Simulation summary

HSE12s run on Ti2TaMoNi2 in P4mm (remark: without LO-TO splitting) finished: highest optical phonon frequency at Γ = 267 1/cm
SevenNet-l3i5 (machine-learned potential) run on Ti7W6 in R-3m (remark: without LO-TO splitting) finished: highest optical phonon frequency at Γ = 253 1/cm
DFT-PBEsol run on Sc4H11F in Cm (remark: without LO-TO splitting) finished: highest optical phonon frequency at Γ = 1542 1/cm
DFT (r2SCAN) run on Pd5S in C2/m (remark: without LO-TO splitting) finished: highest optical phonon frequency at Γ = 325 1/cm
PET-MAD-S 1.6 (machine-learned potential) run on Ba4AsSe3 in Pm-3m (remark: without LO-TO splitting) finished: highest optical phonon frequency at Γ = 127 1/cm
rev-vdW-DF2 run on CdBi2S4 in R-3m (remark: without LO-TO splitting) finished: highest optical phonon frequency at Γ = 261 1/cm
LDA+SOC run on Cs2AgAuS2 in P-6m2 (remark: without LO-TO splitting) finished: highest optical phonon frequency at Γ = 236 1/cm
SevenNet-0 (machine-learned potential) run on MgCrCo2B4 in Pmmm (remark: without LO-TO splitting) finished: highest optical phonon frequency at Γ = 901 1/cm
rVV10 run on NiTa2Se6 in C2/m (remark: without LO-TO splitting) finished: highest optical phonon frequency at Γ = 283 1/cm
PET-OMat-S (machine-learned potential) run on GaB4Sb3P2 in R3m (remark: without LO-TO splitting) finished: highest optical phonon frequency at Γ = 752 1/cm
SevenNet-l3i5 (machine-learned potential) run on BaCuO2 in P4/nmm (remark: without LO-TO splitting) finished: highest optical phonon frequency at Γ = 403 1/cm
PET-OMat-S (machine-learned potential) run on Na6CrS4 in P6_3mc (remark: without LO-TO splitting) finished: highest optical phonon frequency at Γ = 280 1/cm
EAM (force field) run on WCu5 in P-62m (remark: without LO-TO splitting) finished: highest optical phonon frequency at Γ = 255 1/cm
SevenNet-l3i5+D3(BJ) (machine-learned potential) run on delafossite CuInO2 in R-3m, -0.5% uniaxial strain along [1-100] (remark: without LO-TO splitting) finished: highest optical phonon frequency at Γ = 637 1/cm; vs experiment: unstrained CuInO2 (3-layer polytype, R-3m): highest zone-centre phonon = 678 cm⁻¹ (powder, Raman)
DFT-PBEsol run on NaAgC2 in P4_2/mmc (remark: without LO-TO splitting) finished: highest optical phonon frequency at Γ = 2022 1/cm; vs experiment: NaAgC2 (P4/mmm): highest zone-centre phonon = 1965 cm⁻¹ (powder, Raman)
DFT-PBEsol run on W4Ru5Ag in C2/m (remark: without LO-TO splitting) finished: highest optical phonon frequency at Γ = 243 1/cm
SOGGA11 run on W2CrMn in Fm-3m (remark: without LO-TO splitting) finished: highest optical phonon frequency at Γ = 271 1/cm
DFT-PBEsol run on YRh2B2C in I4/mmm, under 5 GPa pressure (remark: without LO-TO splitting) finished: highest optical phonon frequency at Γ = 1322 1/cm
PET-OMat-S (machine-learned potential) run on Dy2Pt5Si2 in P4/mmm (remark: without LO-TO splitting) finished: highest optical phonon frequency at Γ = 448 1/cm
PET-MAD-S 1.6 (machine-learned potential) run on Rb2Sc2P2S in I4/mmm (remark: without LO-TO splitting) finished: highest optical phonon frequency at Γ = 465 1/cm
DFT-PBEsol run on HfTa in Pm-3m, -2.25% biaxial strain in the (001) plane, other dimensions held (remark: without LO-TO splitting) finished: highest optical phonon frequency at Γ = 157 1/cm
DFT-PBEsol run on CoPt2Zn in P4mm (remark: without LO-TO splitting) finished: highest optical phonon frequency at Γ = 254 1/cm
DFT-PBEsol run on YFe2Al2 in I4/mmm (remark: without LO-TO splitting) finished: highest optical phonon frequency at Γ = 347 1/cm
MACE-MPA-0 (machine-learned potential) run on Ni7Pd2 in P-62m (remark: without LO-TO splitting) finished: highest optical phonon frequency at Γ = 273 1/cm